NdZn2Ge2 [I4/mmm] by anisotropic Eliashberg theory in r²SCAN -> Tc within anisotropic Migdal-Eliashberg theory at the r2SCAN level 4.3 K
MgNiO₂ [P4/mmm] by r²SCANh -> theoretical E_g^dir 4.29 eV, mass density 5.26 g cm⁻³, E_compound − E_competing phases -4 meV/atom
RuIr₃O₈ [Immm] by r²SCAN -> K_0 289 GPa
LiAlW7Si13N28 [R3] by r²SCAN -> net magnetic moment μ 0.00 μB/atom
GaAl(H₂S)BrCl₅·H₂O [P-1] by r²SCAN+rVV10 -> V/N 20.8 Å³/atom
MgTe [R-3m], (01-12) surface by r²SCAN+rVV10 -> specific surface energy 0.59 J m⁻²
B1 CdO by HSE -> V/N 13.0 Å³/atom [expt.: volume = 12.95 Å³/atom (diffraction)]
OsV₂S₆ [P6₃/mcm] by r²SCAN+rVV10 -> shear modulus μ 29 GPa, elastic modulus 73 GPa
HgSi2O5 [P21/c] by r²SCANh -> optical dielectric constant 2.66, frequency of the softest optical mode at the Brillouin-zone center -27 cm-1, highest Γ-point phonon frequency including LO–TO splitting 1312 cm-1
NbV₂ [Fd-3m], spin-orbit: if heavy by isotropic Eliashberg theory in r²SCAN -> r2SCAN-based isotropic Migdal–Eliashberg critical temperature corrected for spin-orbit interaction where applicable 17.5 K
SrGaO₃ [Pm-3m] by r²SCAN -> spin polarization of the current (negative for minority spin) -100 %, minimum directional plasma frequency 2.80 eV, ω_p (maximum over directions) 2.80 eV, bulk resistivity times mean free path, ρ_0λ 16.3 10⁻¹⁶ Ω m², product of bulk resistivity and mean free path along the most favourable axis 16.3 10⁻¹⁶ Ω m², (ρλ)_max (worst axis) 16.3 10⁻¹⁶ Ω m²
Sc₃SnB [Pm-3m], (210) surface plane by GGA-PBEsol -> specific surface energy 1.82 J m⁻²
TiV₂O₆ [Amm2] by r²SCAN+U (remark: the magnetic order is undecided) -> largest atomic magnetic moment 0.82 μB, magnetization 0.00 T, min(E_non-FM) − E_FM -1 meV per magnetic atom
chalcopyrite MgSiP2 [I-42d] by r²SCANh -> theoretical E_g^dir 2.08 eV, mass density 2.29 g cm⁻³, E_compound − E_competing phases -78 meV/atom [expt.: band gap = 2.34 eV (chalcopyrite, UV-vis-NIR transmittance), density = 2.29 g/cm³ (chalcopyrite, from lattice constants)]
Sr₉As₄O₃ [Cmc2₁], spin polarisation off by r²SCANh -> theoretical E_g^dir 2.12 eV, mass density 4.36 g cm⁻³
CuAsS2 [Pnma] by HSE -> theoretical E_g^dir 1.10 eV
Ba₂YbSc₂S₆ [C2/c] by r²SCAN -> mass density 4.49 g cm⁻³, E_compound − E_competing phases 61 meV/atom, E_coh per atom 5.21 eV atom⁻¹
Ca₃GeN₃ [R-3] by r²SCAN -> net magnetic moment μ 0.00 μB/atom
NiGe(BO3)2 [R-3] by r²SCAN+U -> K_0 193 GPa
LaIrSb₃ [Pbcm], (101) surface plane by r²SCAN -> workfunction 4.18 eV
Si₅As₂ [Cmcm] by HSE -> theoretical E_g^dir 0.95 eV
Sc2CuZn [Fm-3m] by r²SCAN+rVV10 -> shear modulus μ 48 GPa, elastic modulus 123 GPa
Ti₂TaRe₃ [Cmmm] by r²SCAN -> K_0 260 GPa
Sc₂HfB₆ [P6/mmm] by r²SCAN -> K_0 214 GPa